DFT results

When GaB3N2P2 (space group P3m1, trigonal) is calculated with LDA, the cell volume per atom is 10.0 Å3/atom. We ran PBE on In3Ga2As5 (space group Cm) (-1% biaxial strain in the (100) plane) and found that its cell volume per atom is 26.8 Å3/atom. We ran PET-OMat-S (machine-learned potential) on MnWF6 (space group R-3, rhombohedral) ((0001) in-plane biaxial strain of -1.6%) and found that its cell volume per atom is 16.3 Å3/atom. When EuTe (Fm-3m) is measured, the volume is 35.68 Å³/atom (diffraction). When EuTe (space group Fm-3m, cubic) is calculated with PBEsol, the cell volume per atom is 32.4 Å3/atom.